At the PET-OMat-S (machine-learned potential) level, monoclinic Ni3In2Sb2 [#12] shows an enthalpy of formation of -0.19 eV/atom.

According to optB88-vdW, the (11-20) surface of PbSnSSe [R3m] (4.3 Å film) has an ionization energy of 4.93 eV.

According to HSE06@PBE, an ultrathin sheet of CdI2-type PtO2 (3-layer slab) has a computed lowest direct bandgap of 3.533 eV.

According to LAK, orthorhombic Ta3Nb3Sn2 [#25] (remark: doubtful) has a near-Fermi-level density of states (DOS, window half-width ≈ 0.4 eV) of 0.853 states/eV per atom.

According to PET-OMAD-S (machine-learned potential), a (010)-oriented orthorhombic WMoO4 surface [#65] (film 14.0 angstroms in thickness) has a surface energy of 1.49 J m⁻².

At the r2SCAN+D3(BJ)-ATM level, a (11-20)-oriented hexagonal TiO2 surface [#180] (film 6.7 angstroms in thickness) shows an ionization energy of 7.16 eV. In experiments on TiO2 (anatase, I41/amd), the ionisation energy is 7.3 eV (valence band maximum relative to vacuum).

According to r²SCAN, V_Ti⁰ in cubic TiH [#225] (hydrogen-rich, 54 atoms/cell) has a formation energy of 1.03 eV.

According to PBE, monoclinic TiSiO4 [#3] (remark: doubtful) has a direction-averaged hole mass mh (harmonic mean) of 2.212 m0.

At the rev-vdW-DF2 level, monoclinic HfSnSe2Te2 [#6] shows an average volume per atom of 29.3 Å³/atom.

According to PBEsol, As_Si in cubic NiSi2 [#225] (1/16 substitution) has a near-Fermi-level density of states (DOS, window half-width ≈ 0.4 eV) of 0.288 states/eV per atom.

According to LDA, rock-salt YS [Fm-3m] (remark: doubtful: it includes the strain energy of another functional's geometry) has an enthalpy of formation of -2.26 eV/atom.

At the PET-OMAD-S (machine-learned potential) level, a (001)-oriented monoclinic ZnWO4 surface (film 5.0 angstroms in thickness) shows a surface energy of 0.69 J m⁻².

According to PBEsol, tetragonal LaPd2Ge2 [#139] has an average volume per atom of 19.0 Å³/atom.

According to PBE, a (11-20)-oriented rhombohedral ScTaC2 surface [#166] (film 4.8 angstroms in thickness) has a computed band gap of 0.00 eV.

At the PBE0@PBE level, a slab model of the (0001) surface of SiO2 (~7 Å thick, outermost O replaced by Se) shows a computed band gap of 4.26 eV.

At the r²SCAN level, In_Ag (3-fold site) in trigonal Ag5Pb2O6 [#162] (1/10 substitution) shows a substitution energy of -1.52 eV.

According to vdW-DF-cx, the (110) surface of Ni2GeSi [Pmm2] (4.6 Å film) (remark: doubtful: it includes the strain energy of another functional's geometry) has a surface energy of 1.33 J m⁻².

At the HSE06@PBE level, an ultrathin sheet of tetragonal CdCl2 [#115] (1-layer slab) shows a computed lowest direct bandgap of 5.015 eV. In experiments on bulk CdCl2 (R-3m), the band gap is 6.4 eV (single crystal, near-normal-incidence reflectance).

According to r²SCAN, V_Te⁰ (next to 1 Cd and 3 Zn) in monoclinic CdZn2STe2 [#8] (36-atom simulation cell) has a mean radial displacement of the defect's first coordination shell (positive outward) of -0.158 angstrom and a maximum displacement of a host atom from its unrelaxed position of 1.429 angstrom.

According to LDA, Cd_Cu in tetragonal SnCuO2 [#99] (1/8 substitution) (remark: doubtful: it includes the strain energy of another functional's geometry) has a substitution energy of -1.06 eV.

According to SevenNet-l3i5 (machine-learned potential), rhombohedral InAlPSb [#160] has an average volume per atom of 27.7 Å³/atom.

At the PBE level, the (101) surface of LaFe2Si2 [I4/mmm] (15.0 Å film) (remark: doubtful) shows a near-Fermi-level density of states (DOS, window half-width ≈ 0.2 eV) of 0.944 states/eV per atom.

At the rev-vdW-DF2 level, a (001)-oriented monoclinic Co2GeSi surface [#4] (film 9.1 angstroms in thickness) shows a computed band gap of 0.00 eV.

At the PBE level, an ultrathin sheet of trigonal PtSeTe [#156] (3-layer slab) (remark: doubtful) shows an electron work function of 5.15 eV.